First-principles data

Within r2SCAN+rVV10, a (110) slab of β-thorium chloride (9.0 Å film) is found to have a calculated E_gap of 4.11 eV. Within HSE03, a nanosheet of GeBi2Se4 (R3m) (1 layer) is found to have a calculated E_gap of 0.29 eV. Within PW91, a (100) slab of AlIn2P3 (I-4m2) (8.1 Å film) is found to have a calculated E_gap of 1.28 eV. Within GW (G0W0@PBEsol), GaLiCs2H4F2 (C2/m) is found to have a calculated E_gap of 4.69 eV. Within vdW-DF-C09, a (111) slab of cuprite (red copper oxide) (7.3 Å film) is found to have a calculated E_gap of 0.66 eV. Experimentally, bulk Cu2O (cuprite, Pn-3m) has a band gap of 2.0 eV. A (001) slab of PdFeSi2 (P21) (14.0 Å film) was studied in r2SCAN (remark: doubtful), where its calculated E_gap equals 0.00 eV. The (11-20) surface of Hg3SeTe2 (P3m1) (9.0 Å film) was studied in HSE06, where its calculated E_gap equals 1.22 eV. A (001) slab of yttrium orthoniobate (P2/c) (10.5 Å film) was studied in HSE06@PBE, where its calculated E_gap equals 5.63 eV. When bulk YNbO4 (C2/c) is measured, the optical gap is 4.1 eV (absorbance spectrum). ordered HgSe0.5Te0.5 (P3m1) was studied in revPBE, where its calculated E_gap equals 0.00 eV. Within optB88-vdW, a nanosheet of SnSb2Te4 (R-3m) (2 layers) is found to have a calculated E_gap of 0.43 eV. Within PBEsol+D3, the (0001) surface of alpha-Ga2O3 (R-3c) (9.0 Å film) is found to have a calculated E_gap of 2.86 eV. As measured, bulk Ga2O3 (α, corundum, R-3c) has a band gap of 5.1 eV. Within PBEsol, strontium nickel tungstate (I4/m) (remark: not the ground state) is found to have a calculated E_gap of 0.99 eV. When it is measured, the band gap is 3.3 eV (powder, UV-vis diffuse reflectance). ZrTaTe2S2 (P2/m) was studied in PBE+D3(BJ), where its calculated E_gap equals 0.00 eV. A (100) slab of AuCoSi2 (Pmn21) (3.5 Å film) was studied in r2SCAN, where its calculated E_gap equals 0.00 eV. A (0001) slab of Hg3Li (P63/mmc) (9.4 Å film) was studied in LDA, where its calculated E_gap equals 0.00 eV. Measurements on bulk Hg3Li (DO_19, P63/mmc) find a band gap of 0 eV (a metal, no gap). Within PBE, Ru2TiTa (P4/mmm) is found to have a calculated E_gap of 0.00 eV.